According to G0W0 with spin-orbit coupling, perovskite ZrBaS3 has a computed band gap Eg of 2.07 eV. In experiments on it, the band gap is 1.94 eV (powder).
At the r2SCAN+rVV10 level, K6SiO4Br2 (F-43m) shows a computed band gap Eg of 1.88 eV.
According to r2SCAN+rVV10, Be2SrN2 (No. 140) has a computed band gap Eg of 2.35 eV.
At the HSE06 with spin-orbit coupling level, 2H-NbLiSe2 shows a computed band gap Eg of 1.00 eV.